Computed values

1. GaAlAsSb (space group R3m): PET-OMAD-S (machine-learned potential) elastic constant C44 28.13 GPa
2. Al$_2$AsBi (space group P$\bar{4}$m2, no. 115), fixed Al$_2$AsSb cell: SevenNet-0+D3(BJ) (machine-learned potential) elastic constant C44 20.12 GPa, Poisson's ratio (Hill average) 0.392, longitudinal speed of sound in a polycrystal 4.102 km/s, transverse speed of sound in a polycrystal 1.728 km/s, elastic Debye temperature 197.4 K
3. Cd$_6$S$_3$SeTe$_2$ (space group P3m1, no. 156): PET-OMat-S (machine-learned potential) elastic constant C44 7.33 GPa
4. WC-type tungsten mononitride: PET-OMAD-S (machine-learned potential) elastic constant C44 78.27 GPa
5. GaAlS$_3$ (gallium aluminum sulfide) (space group R$\bar{3}$, no. 148): SevenNet-l3i5 (machine-learned potential) elastic constant C44 17.96 GPa
6. Au (space group I4/mmm): DFT (LDA) elastic constant C44 55.57 GPa
7. intermetallic Co$_5$Ag$_6$Ir (space group P3m1, no. 156): PET-OMat-S (machine-learned potential) elastic constant C44 29.17 GPa, Poisson's ratio (Hill average) 0.352, longitudinal speed of sound in a polycrystal 4.236 km/s, transverse speed of sound in a polycrystal 2.024 km/s, elastic Debye temperature 276.5 K
8. metallic rhodium (Rh) (space group Fm$\bar{3}$m, no. 225): DFT-PBE elastic constant C44 187.3 GPa, Poisson's ratio (Hill average) 0.250, longitudinal speed of sound in a polycrystal 6.185 km/s, transverse speed of sound in a polycrystal 3.573 km/s, elastic Debye temperature 489.6 K [observed: C44 = 184 GPa (single crystal), Poisson's ratio = 0.26 (fcc), longitudinal speed of sound = 6 km/s (polycrystal), transverse speed of sound = 3470 m/s, Debye temperature = 480 K (compiled low-temperature limit)]
9. TaZrC2 (space group R-3m): PET-OMat-S (machine-learned potential) elastic constant C44 207.4 GPa, Poisson's ratio (Hill average) 0.215, longitudinal speed of sound in a polycrystal 7.063 km/s, transverse speed of sound in a polycrystal 4.257 km/s, elastic Debye temperature 611.5 K
10. In$_3$Ga$_2$AlP$_6$ (indium gallium aluminum phosphide) (space group P3m1, no. 156): GFN1-xTB (tight binding) elastic constant C44 24.23 GPa, Poisson's ratio (Hill average) 0.310, Vickers hardness (empirical estimate) 4.586 GPa, longitudinal speed of sound in a polycrystal 5.244 km/s, transverse speed of sound in a polycrystal 2.751 km/s, elastic Debye temperature 317.4 K
11. ScInO$_3$ (scandium indium oxide) (space group R3c, no. 161): MACE-MPA-0+D3(BJ) (machine-learned potential) elastic constant C44 74.12 GPa, Poisson's ratio (Hill average) 0.311, longitudinal speed of sound in a polycrystal 6.929 km/s, transverse speed of sound in a polycrystal 3.628 km/s, elastic Debye temperature 522.1 K
12. copper(I) gallium oxide (CuGaO$_2$) (space group P3m1, no. 156): SevenNet-l3i5 (machine-learned potential) elastic constant C44 15.20 GPa
13. K3Co2Cl7 (space group I4/mmm): PET-OMat-S (machine-learned potential) elastic constant C44 8.87 GPa, Poisson's ratio (Hill average) 0.314, longitudinal speed of sound in a polycrystal 3.980 km/s, transverse speed of sound in a polycrystal 2.074 km/s, elastic Debye temperature 234.6 K
14. Cd$_2$AsCl (space group P3m1, no. 156): DFT (LDA) (remark: doubtful) elastic constant C44 6.55 GPa, Poisson's ratio (Hill average) 0.379, longitudinal speed of sound in a polycrystal 3.165 km/s, transverse speed of sound in a polycrystal 1.396 km/s, elastic Debye temperature 154.8 K
15. WMoC (tungsten molybdenum carbide) (space group I$\bar{4}$m2, no. 119): SevenNet-l3i5 (machine-learned potential) elastic constant C44 63.18 GPa
16. intermetallic TiTaCo$_6$ (space group P4/mmm, no. 123): SevenNet-l3i5 (machine-learned potential) elastic constant C44 86.11 GPa, Poisson's ratio (Hill average) 0.351, longitudinal speed of sound in a polycrystal 5.154 km/s, transverse speed of sound in a polycrystal 2.469 km/s, elastic Debye temperature 362.0 K
17. ordered InP$_{0.5}$As$_{0.5}$ (space group P$\bar{4}$m2, no. 115): DFT-PBE (remark: doubtful) elastic constant C44 33.79 GPa, Poisson's ratio (Hill average) 0.297, Vickers hardness (empirical estimate) 3.803 GPa, longitudinal speed of sound in a polycrystal 4.190 km/s, transverse speed of sound in a polycrystal 2.250 km/s, elastic Debye temperature 246.3 K
18. Bi3Sb2Te5 (space group R-3m): PET-OMAD-S (machine-learned potential) elastic constant C44 26.35 GPa, Poisson's ratio (Hill average) 0.379, longitudinal speed of sound in a polycrystal 2.795 km/s, transverse speed of sound in a polycrystal 1.234 km/s, elastic Debye temperature 131.9 K
19. BaNi$_2$GaSi (barium nickel gallium silicide) (space group I4mm, no. 107): MACE-MPA-0 (machine-learned potential) elastic constant C44 15.97 GPa
20. Nb$_3$CS$_2$ (space group P$\bar{3}$m1, no. 164): MACE-MPA-0 (machine-learned potential) elastic constant C44 54.80 GPa, Poisson's ratio (Hill average) 0.321, longitudinal speed of sound in a polycrystal 6.147 km/s, transverse speed of sound in a polycrystal 3.158 km/s, elastic Debye temperature 433.0 K
21. Mg$_2$CrB$_6$ (magnesium chromium boride) (space group P6/mmm, no. 191): PET-OMat-S (machine-learned potential) elastic constant C44 91.19 GPa
22. intermetallic MnFePtNi$_9$ (space group P4mm, no. 99): SevenNet-0 (machine-learned potential) elastic constant C44 88.19 GPa
23. ordered Hf$_{0.5}$Ti$_{0.5}$Ge (space group R$\bar{3}$m, no. 166): PET-OMAD-S (machine-learned potential) elastic constant C44 90.93 GPa, Poisson's ratio (Hill average) 0.302, longitudinal speed of sound in a polycrystal 4.645 km/s, transverse speed of sound in a polycrystal 2.473 km/s, elastic Debye temperature 314.0 K
24. 2H-zinc(II) sulfide: PET-OMAD-S (machine-learned potential) elastic constant C44 29.49 GPa, Poisson's ratio (Hill average) 0.299, longitudinal speed of sound in a polycrystal 5.387 km/s, transverse speed of sound in a polycrystal 2.885 km/s, elastic Debye temperature 358.1 K [observed: C44 = 28 GPa (single crystal, ultrasonic), Poisson's ratio = 0.31 (single crystal); ZnS (F-43m): transverse speed of sound = 2.776 km/s (295 K, Voigt-Reuss-Hill average of measured elastic constants); ZnS (phase not stated): Debye temperature = 315 K (calorimetric, low-temperature limit); ZnS (sphalerite, F-43m): longitudinal speed of sound = 5.38 km/s (isotropic polycrystalline average)]